First-principles data

12R-plumbous iodide | MACE-MPA-0+D3(BJ) (machine-learned potential) | volume per atom: 42.4 Å^3/atom; vs expt.: volume = 41.84 Å³/atom (diffraction)